Computed values

Formula  Space group  System  Theory  Remark  Result  lab value
Ga2SbBi  I-42d  -  r²SCAN+rVV10  -  density of states within about 0.2 eV of the Fermi level 0.012 states/eV per atom  -
AgCr4NiS8  F-43m  -  DFT (PBEsol)  doubtful  bulk modulus 89 GPa  -
B7N5P2  I-4m2  P = 5 GPa  r2SCAN meta-GGA  without LO-TO splitting  top optical phonon 1150 cm⁻¹  -
scheelite-type lead molybdate  -  -  r²SCAN+SOC  -  volume 14.9 Å³ per atom  volume 14.90 Å³/atom (diffraction)
Sb2InGaS6  R3  -  HSE06 hybrid DFT  -  energy of formation -0.36 eV per atom  -
In4NP2As  Pmm2  -  DFT-LDA  -  energy of formation -0.13 eV per atom  -
HfTiC2  Pmmn  -  WC  -  theoretical band gap 0.00 eV  -
TaV3Si2C2  P3m1  -  MACE-MPA-0 (machine-learned potential)  -  lowest optical phonon at the zone centre (negative if imaginary) 89.72 cm⁻¹  -
Hf3TiRh2  P4mm  under biaxial strain of -1.5% in the (001) plane  PET-OMAD-S (machine-learned potential)  -  lowest optical phonon at the zone centre (negative if imaginary) 66.51 cm⁻¹  -
BaSnN2  I-42d  -  rev-vdW-DF2  -  theoretical band gap 1.46 eV  -
Ba2Zn4Bi3P  C222  -  DFT (PBEsol)  without LO-TO splitting  top optical phonon 209 cm⁻¹  -
AuInAg2  P4/mmm  lattice fixed to that of AuInSn2  DFT (PBEsol)  -  theoretical band gap 0.00 eV  -
V3Al  Pm-3n  uniaxial strain ∥ [110]: +1.5%  DFT (PBEsol)  doubtful: the cells may differ in a second way, such as a distortion that only some of them made, so their differences needn't come from the stated change; without LO-TO splitting  top optical phonon 366 cm⁻¹  -
Nb2AuC  R-3m  -  GAM  -  volume 15.1 Å³ per atom  -
rhombohedral lanthanum ferrite  -  -  r²SCAN+SOC  -  net moment 0.98 μB per atom  LaFeO3 (orthorhombic perovskite, Pnma): saturation moment per atom 0.0088 μB (single crystal, in a saturating field, weak ferromagnetic moment of canted antiferromagnet, bulk)
Ge3Si2  R-3m  -  DFT (PBEsol)  -  lowest optical phonon at the zone centre (negative if imaginary) 50.92 cm⁻¹  -
Y3Fe2Zn  P4/mmm  -  PBEsol+SOC  -  net moment 0.59 μB per atom  -
MoOCl4 (molybdenum oxytetrachloride)  I4  -  DFT-LDA  -  volume 20.2 Å³ per atom  -
InAl3Bi4  P3m1  on the lattice of InAl3Sb4  DFT (PBEsol)  -  theoretical band gap 0.00 eV  -
η-AuSn4  Ccce  +0.8% uniaxial strain along [001]  HSE12+SOC  -  theoretical band gap 0.00 eV  -
HfNb2TaC4  P2/m  -  DFT-LDA  -  volume 11.0 Å³ per atom  -
Sc2ZnTiO6  R-3  -  SevenNet-0 (machine-learned potential)  -  lowest optical phonon at the zone centre (negative if imaginary) 115.5 cm⁻¹  -
SrSi2 (strontium disilicide)  P63mc  lattice fixed to that of BaSi2  DFT (PBEsol)  doubtful  Drude plasma energy (along c) 2.175 eV; resistivity times mean free path, ρλ (along c) 69.64 10⁻¹⁶ Ω m²  -
VTa3  P4/mmm  -  WC  -  volume 16.7 Å³ per atom  -